Simulation summary

Within r2SCAN, NiLaGeN in P4/nmm, tetragonal is found to have a volume of 16.0 Å³/atom.

C54 NbSi2 in Fddd was studied in PBEsol, where its volume equals 14.4 Å³/atom. Experimentally, NbSi2 (P6222) has a volume of 14.60 Å³/atom (diffraction).

OsMg2H6 in R-3, rhombohedral was studied in r2SCAN+rVV10, where its volume equals 8.1 Å³/atom.

TlSr3N in P63/mmc, hexagonal was studied in r2SCAN+rVV10, where its volume equals 30.4 Å³/atom.

Zn2H4C(CO3)2 in Cm, monoclinic was studied in r2SCAN, where its volume equals 9.8 Å³/atom.

Within PBEsol, ZnRhMgLi in F-43m, cubic is found to have a volume of 14.2 Å³/atom.

Within r2SCAN, Be2OsHf in Amm2, orthorhombic is found to have a volume of 12.3 Å³/atom.

Within r2SCAN, barium aluminum niobate (Ba2AlNbO6) in R-3m, rhombohedral is found to have a volume of 13.4 Å³/atom.